Simulation summary

PBE0 predicts that AuSc7In8F48 (R-3) has a volume of 16.6 A^3/atom.
r2SCAN+U predicts that Ni₈ScB₁₅O₃₂ (P1) has a mass per unit volume of 4.44 g/cm^3 and an E_hull (compound itself excluded from the hull) of 68 meV per atom.
r2SCAN+rVV10, against HSE06's band edges predicts that a copper substitutional on zinc (Cu(Zn)) in MgZnSn₂As₄ (I4̄) has an acceptor level position above Ev of 0.16 eV, an ionisation energy of the defect's deepest level with respect to the closer band edge of 0.16 eV, a peak emission energy Eem of the defect of 0.76 eV and a classical barrier for nonradiative carrier capture of 2.39 eV.
DFT (r2SCAN) predicts that a (201) slab of umangite (Cu₃Se₂) has a surface energy σ of 0.46 J m⁻².
r2SCAN+rVV10 gives CuSe2 (I-42m) (no spin) a volume of 22.8 A^3/atom. As measured, CuSe2 (Pnnm) has a volume of 20.40 Å³/atom (diffraction).
DFT (r2SCAN) predicts that Ag2InBS4 (I-4) has an incompressibility of 74 GPa.
r2SCAN+U predicts that Li₄Ni₂Si₃O₁₀ (C2/c) has a magnetic moment per atom of 0.00 μ_B/atom.
DFT (r2SCAN) gives the (11-20) surface of In5As3Se3 (P31m) (remark: may be polar) a surface energy σ of 0.54 J m⁻².
DFT (r2SCAN) gives Ag2ZnSiSeS3 (Cm) an incompressibility of 65 GPa.
DFT (r2SCAN) predicts that PbCd₇Zn₈Se₈S₈ (P1) has a volume of 24.3 A^3/atom.
DFT (r2SCAN) gives Pt₈In (I4/mmm) a mass per unit volume of 19.73 g/cm^3, an E_hull (compound itself excluded from the hull) of 0 meV per atom, a cohesive energy per atom of 5.51 eV/atom and a total DOS at the Fermi energy of 1.05 per eV per atom.
DFT (r2SCAN) predicts that the Dy₂Co₂In(061) surface (Cmmm) has a surface energy σ of 1.28 J m⁻².
DFT (r2SCAN) predicts that the MnAl₂Si(110) surface (P4₂nm) (treated as non-magnetic) has a surface energy σ of 1.97 J m⁻².
DFT (r2SCAN) gives the Hf₂CN(101̄4) surface (R3̄m) (remark: on (10−14), O next to Hf, H to C and Hf) an activation barrier Ea for H₂O(ads) dissociation calculated with the r2SCAN functional of 0.24 eV and a transition-state energy ETS for dissociative adsorption of H₂O (r²SCAN) of -0.533 eV.
DFT (r2SCAN) gives MgIn₂N₂ (P6₃/mmc) an incompressibility of 115 GPa.
DFT (r2SCAN) predicts that the alpha-PbO2-type MgF₂(110) surface has an ionization energy of 9.03 eV.
r2SCAN+rVV10 gives Y₅PS₄ (I4/m) a mass per unit volume of 4.71 g/cm^3, an E_hull (compound itself excluded from the hull) of 1 meV per atom, a cohesive energy per atom of 6.02 eV/atom and a total DOS at the Fermi energy of 0.42 per eV per atom.
r2SCAN+rVV10 gives Rb₂PdP₂ (Cmcm) a formation energy per atom of -0.62 eV/atom.
r2SCAN+rVV10 gives AgZnGaTe3 (Cc) a magnetic moment per atom of 0.00 μ_B/atom.
the study of a defect (r2SCAN+rVV10, against HSE06's band edges) predicts that an antimony substitutional on tellurium (Sb(Te)) in Cd₇ZnTe₈ (F4̄3m) has a defect formation energy for a midgap Fermi level, minimized over the allowed atomic chemical potentials of 0.54 eV and a defect formation energy E_f (most stable site, EF at mid-gap, growth conditions favoring the defect) of 0.54 eV.
DFT (r2SCAN) predicts that Na₆PdSn₂ (R3̄m) has a magnetic moment per atom of 0.00 μ_B/atom.
r2SCAN+U predicts that TiV₂O₄ (C2/m) has a mass per unit volume of 4.78 g/cm^3, an E_hull (compound itself excluded from the hull) of 65 meV per atom and a total DOS at the Fermi energy of 0.23 per eV per atom.
DFT (PBEsol) gives the Mo₃Zn₃N(311) surface (Fd3̄m) a surface energy σ of 2.36 J m⁻².
hybrid DFT (HSE06) predicts that CdTi₂O₅ (Cmcm) has a magnetic moment per atom of 0.00 μ_B/atom.